DFT results

According to SOGGA, rock-salt calcium telluride (Fm-3m, no. 225) has a computed band gap Eg of 1.26 eV. As measured, it has an optical gap of 4.1 eV. At the HSEsol level, AuAg2In (P4/mmm, no. 123) shows a computed band gap Eg of 0.00 eV. At the DFT (PBEsol) level, KNa2P (Pmmn) (+1.5% biaxial strain in the (001) plane, other dimensions held) shows a computed band gap Eg of 0.26 eV. At the HISS level, PbTiF6 (Fm-3m) (+3% uniaxial strain along [001]) shows a computed band gap Eg of 6.17 eV. At the AM05 level, LaAgAl6 (P4/mmm) shows a computed band gap Eg of 0.00 eV. At the PBEsol+D3 level, zinc-blende AlP (F-43m) (+2% uniaxial strain along [110]) shows a computed band gap Eg of 1.29 eV. As measured, unstrained AlP (zincblende, F-43m) has a band gap of 2.49 eV (0 K, indirect). At the optB86b-vdW+SOC level, gamma′-tetranickel nitride (-2.4% biaxial strain in the (001) plane) shows a computed band gap Eg of 0.00 eV. According to hybrid DFT (HSE06), La3CuSnSe7 (P63) has a computed band gap Eg of 2.23 eV. At the QSGW level, CaPb2WO6 (C2/m, no. 12) shows a computed band gap Eg of 3.80 eV. According to hybrid DFT (HSE06), Rh2LiSi2 (P4/mbm, no. 127) (on the lattice of Rh2PdSi2) has a computed band gap Eg of 0.00 eV. According to hybrid DFT (HSE06), CV2 (P-3m1, no. 164) has a computed band gap Eg of 0.00 eV. Measurements on VC0.5 (alloy, orthorhombic, Pbcn) find a band gap of 0 eV (a metal, no gap). According to hybrid DFT (HSE06), Rh2Ge (P-62m, no. 189) (on the lattice of Pd2Ge) has a computed band gap Eg of 0.00 eV. According to hybrid DFT (HSE06), InAsS4 (I-4, no. 82) has a computed band gap Eg of 3.08 eV. According to r²SCAN+D3(BJ), V4Se4BrCl3 (Cm) has a computed band gap Eg of 0.55 eV. At the DD-r²SCANH level, Cd2SSe (P3m1, no. 156) shows a computed band gap Eg of 1.95 eV. According to hybrid DFT (HSE06), Er2BiN2 (I4/mmm, no. 139) (on the lattice of Er2BiO2) has a computed band gap Eg of 0.00 eV.